orthorhombic Al2GaNP2 (Imm2, no. 44) was studied in HSE, where its calculated band-gap energy equals 1.37 eV.
rhombohedral PbZnF6 (R-3, no. 148) (+1% strain applied along the [1-100] axis) was studied in PBE0+SOC, where its calculated lowest direct bandgap equals 4.950 eV, its E_strain equals 0.122 meV atom⁻¹ and its longitudinal stress in uniaxial tension (+) or compression (−) equals 0.260 GPa.
Within RPA@r²SCAN, half-Heusler RuZrTe is found to have a ΔH_f of -0.77 eV/atom.
Within r²SCAN, orthorhombic CdCs2S2 (Ibam, no. 72) (biaxially strained by -1.6% in the (010) plane) is found to have a volume of 34.6 Å³/atom.
Within r²SCAN+rVV10, CdI2-type HfS2 (+1.2% strain applied along the [1-100] axis) is found to have an E_strain of 1.385 meV atom⁻¹ and a longitudinal stress in uniaxial tension (+) or compression (−) of 1.734 GPa.
Sc3AlO (Pm-3m) was studied in LDA (remark: without LO-TO splitting), where its highest optical phonon frequency at Γ equals 526 1/cm.
In4GaAs3Sb2 (R3m) (+1% biaxial strain in the (11-20) plane) was studied in SOGGA (remark: without LO-TO splitting), where its highest optical phonon frequency at Γ equals 215 1/cm.
1T-TiTe2 (P-3m1, no. 164) was studied in rev-vdW-DF2, where its calculated band-gap energy equals 0.00 eV. When TiTe2 (P-3m1) is measured, the band gap is 0 eV (metallic, no gap).
monoclinic Ta2P2TeSe (C2, no. 5) was studied in HSE, where its volume equals 18.3 Å³/atom.
NiAu2CuSn2 (Immm) (at 8 GPa) was studied in r²SCAN, where its lattice constant a equals 3.860 Å, its cell parameter along the b axis equals 4.100 Å, its unit-cell edge length c equals 12.58 Å, its density ρ equals 12.57 g/cm3, its average distance from each atom to its closest neighbor equals 2.636 Å and its shortest Au–neighbor distance in the first coordination shell equals 2.587 Å.
rhombohedral Mg2Rh6Ca3Sr (R3m, no. 160) was studied in r²SCAN, where its volume equals 18.9 Å³/atom.
Within LDA (VWN), tetragonal PdB (I4/mmm, no. 139) is found to have an electronic DOS in a window of about ±0.2 eV centered on the Fermi energy of 0.259 states/eV per atom and a Fermi-surface average of v_F of 4.746 10⁵ m/s.
rhombohedral MgPb3Se2Te2 (R3m, no. 160) was studied in r²SCAN, where its volume equals 29.9 Å³/atom.
monoclinic Sn2Ge2S3Se (Cm, no. 8) was studied in SevenNet-l3i5 (machine-learned potential) (remark: doubtful: it relaxed to a cell whose proportions differ from the given one's by over 8%), where its ΔH_f equals -0.32 eV/atom.
Within LDA, rhombohedral SnSb2S2Te2 (R3m, no. 160) (remark: without LO-TO splitting) is found to have a highest optical phonon frequency at Γ of 235 1/cm.
Within HSE, L10 PtFe (at 12 GPa) (remark: without LO-TO splitting) is found to have a highest optical phonon frequency at Γ of 270 1/cm.
Within PET-OMAD-S (machine-learned potential), Y2SiSe (P4/mmm) is found to have a shear modulus (VRH average) of 43.31 GPa, a polycrystalline Young's modulus (Hill) of 108.5 GPa, an elastic constant C11 of 119.5 GPa, an elastic constant C12 of 78.06 GPa, an elastic constant C13 of 16.93 GPa and an elastic constant C33 of 195.9 GPa.
Within r²SCAN, BaBS3 (P1) is found to have a bulk modulus B_0 of 27 GPa.
tetragonal Co2RuV (P4/mmm, no. 123) was studied in HSE12s, where its volume equals 11.3 Å³/atom.
tetragonal HfCl4 (I-42m, no. 121) (same cell size and shape as TiCl4) was studied in HSE06+D3, where its calculated band-gap energy equals 6.24 eV.
cubic FeRuNbSc (F-43m, no. 216) was studied in HSE, where its bulk modulus B_0 equals 196 GPa.
trigonal GaSc2Y3N6 (P3m1, no. 156) was studied in GGA-PBEsol, where its bulk modulus B_0 equals 187 GPa.
Within LAK, orthorhombic Al6Mn3VNb2 (Imm2, no. 44) is found to have an electron band mass of 0.58 mₑ.
Within r²SCAN, CsKTe (P42/mmc) is found to have a hole conductivity effective mass (directional harmonic mean) of 1.908 mₑ.
Within GGA-PBEsol, rhombohedral InGeTe2 (R-3m, no. 166) (+0.5% strain applied along the [1-100] axis) (remark: without LO-TO splitting) is found to have a highest optical phonon frequency at Γ of 146 1/cm.
Within r²SCAN-L, trigonal Zn8SO7 (P3m1, no. 156) (remark: doubtful: it includes the strain energy of another functional's geometry) is found to have an energy relative to the composition-weighted average of ZnO and ZnS in their P63mc forms of 42.08 meV atom⁻¹.
zinc-blende BeS (F-43m, no. 216) (+2% strain applied along the [110] axis) was studied in PET-OMat-S+D3(BJ) (machine-learned potential), where its average κ_L at 300 K equals 198.5 W/(m·K) and its isotropic average of the lattice thermal conductivity tensor at 300 K in the absence of isotopic disorder equals 218.2 W/(m·K).
Within GGA-PBEsol, hexagonal InSc4N2S (P-6m2, no. 187) is found to have a calculated band-gap energy of 0.00 eV.
Within TPSS, rhombohedral ZnAgPdBa (R3m, no. 160) is found to have an electronic DOS in a window of about ±0.2 eV centered on the Fermi energy of 0.434 states/eV per atom and a Fermi-surface average of v_F of 5.605 10⁵ m/s.
Within r²SCAN, tetragonal GaZn2AuLa (I4mm, no. 107) is found to have a density ρ of 8.825 g/cm3, an average distance from each atom to its closest neighbor of 2.701 Å, a lattice constant a of 4.329 Å, a unit-cell edge length c of 10.77 Å and an average distance from the La site to its 18 nearest neighbors of 3.466 Å.
Within AM05+SOC, trigonal WV3Si2C2 (P3m1, no. 156) is found to have an electronic DOS in a window of about ±0.2 eV centered on the Fermi energy of 0.605 states/eV per atom.
hexagonal IrNaTe2 (P63/mmc, no. 194) was studied in SCAN, where its calculated lowest direct bandgap equals 0.927 eV.